Calculated properties

- Ta2MgBa3O9 [P-3m1]: MACE-MPA-0 (machine-learned potential) volume per atom 14 Å^3/atom; vs experiment: volume = 13.65 Å³/atom (diffraction)
- Sc2Ba2O5 [P4/mmm]: PET-OMat-S (machine-learned potential) volume per atom 16 Å^3/atom
- TiZrHfTe6 [Cm]: rev-vdW-DF2 volume per atom 29 Å^3/atom
- Cd3MgTe4 [Pm-3m]: PET-OMat-S (machine-learned potential) volume per atom 28 Å^3/atom
- Ca5In [C2/m]: r2SCAN volume per atom 38 Å^3/atom
- AgNi2Co3Sb6 [R-3]: r²SCAN+rVV10 volume per atom 18 Å^3/atom
- NiCo3Ge3Si [R3], -0.8% biaxial strain in the (10-10) plane: r2SCAN volume per atom 12 Å^3/atom
- Zn6S2Se3Te [Pm]: PBEsol volume per atom 22 Å^3/atom
- Pd3Ti [Pmmn], +1.5% biaxial strain in the (001) plane: r2SCAN volume per atom 15 Å^3/atom; vs experiment: unstrained Pd3Ti (Pm-3m): volume = 13.94 Å³/atom (diffraction)
- AuNi4Hf [F-43m]: LDA volume per atom 12 Å^3/atom
- CdCu2GeSe2Te2 [P1], P1 order with 67% unlike pairs: PET-MAD-S 1.6 (machine-learned potential) volume per atom 26 Å^3/atom
- SnZr2Se6 [P-31m]: rev-vdW-DF2 volume per atom 26 Å^3/atom
- Sc6Mg2N [Fm-3m]: rMS-RPBEl volume per atom 22 Å^3/atom
- CdGa4O7 [C2/c]: MACE-MPA-0 (machine-learned potential) volume per atom 14 Å^3/atom
- Ni4Pt2CoFe [P-4m2]: r2SCAN volume per atom 12 Å^3/atom
- RhAgGeS4 [Imma]: WC volume per atom 18 Å^3/atom
- GaRu2Mn [R-3m], -0.75% biaxial strain in the (10-10) plane: HSE06 volume per atom 13 Å^3/atom
- Ba2IrRhBi2F2 [P-4m2]: PET-MAD-S 1.6 (machine-learned potential) volume per atom 23 Å^3/atom
- Sc4ZnMgSe8 [F-43m], -0.5% biaxial strain in the (001) plane: PBEsol volume per atom 24 Å^3/atom
- Ag2HfSe3 [C2/m], at 2 GPa: PET-OMat-S (machine-learned potential) volume per atom 23 Å^3/atom
- W2SeTe3 [Pm], +1.5% biaxial strain in the (001) plane: r²SCAN+D3(BJ) volume per atom 26 Å^3/atom
- Sn2Te3 [P1], -0.5% biaxial strain in the (001) plane: PBEsol volume per atom 31 Å^3/atom
- Zn6La2Ca [P6/mmm]: PBEsol volume per atom 21 Å^3/atom
- NbTaK2O6 [Cm], -1% uniaxial strain along [001]: PET-OMAD-S (machine-learned potential) volume per atom 13 Å^3/atom